1. HfNbCS (P-6m2): r2SCAN computed band-gap energy 0.00 eV
2. ordered AlAs0.5Sb0.5 (P-4m2, no. 115), under uniaxial strain of -0.5% in the [110] direction: HSE06 computed smallest valence-to-conduction band gap at the same k-point 1.339 eV, E(ε) − E(0) 0.147 meV atom⁻¹, tension-positive uniaxial stress -0.348 GPa
3. Al2NP (P-4m2), -0.8% uniaxial strain along [100]: PBEsol (remark: doubtful: the average over energy may be far from the value at the Fermi level itself, and can even change the other way) electronic density of states near the Fermi level (within about 0.2 eV) 0.138 states/eV per atom
4. Heusler FeCo2Ge (Fm-3m, no. 225): LDA net spin moment 1.30 μB/atom; vs experiment: saturation moment per atom 1.427 μB (polycrystal, 1.8 K, VSM)
5. MnNi3S4 (P-43m, no. 215): HSE06 K0 76 GPa
6. CrCuTe4 (P2/m, no. 10), -1.5% equibiaxial strain in (100): MACE-MPA-0 (machine-learned potential) volume per atom 26.3 Å³ per atom
7. Mg2Sn3O8 (C2/m, no. 12): r2SCAN mean bond length at the Sn site for 6-fold coordination 2.076 Å
8. C11b Cr2Al (I4/mmm), +0.8% biaxial strain in the (110) plane: HISS electronic density of states near the Fermi level (within about 0.2 eV) 0.383 states/eV per atom, ⟨vF⟩ 5.572 10⁵ m/s, E(ε) − E(0) 2.177 meV atom⁻¹, average in-plane stress (σxx + σyy)/2 (tensile > 0) 3.480 GPa
9. ordered In0.5Al0.5P0.25Sb0.75 (Pmm2, no. 25): TM electron effective mass m* 0.15 m₀
10. CaMg5As4 (P-3m1, no. 164), -3% equibiaxial strain in (10-10): HSE06 computed band-gap energy 1.40 eV
11. ordered Rb0.5Na0.5MgP (P4mm, no. 99): PBEsol (remark: doubtful) static dielectric constant 14.1
12. ordered Ga0.5Al0.5P0.5As0.5 (R3m, no. 160), under uniaxial strain of -1% in the [0001] direction: PET-MAD-S 1.6+D3(BJ) (machine-learned potential) (remark: without LO-TO splitting) highest phonon wavenumber at q = 0 (without LO–TO splitting) 435 cm^-1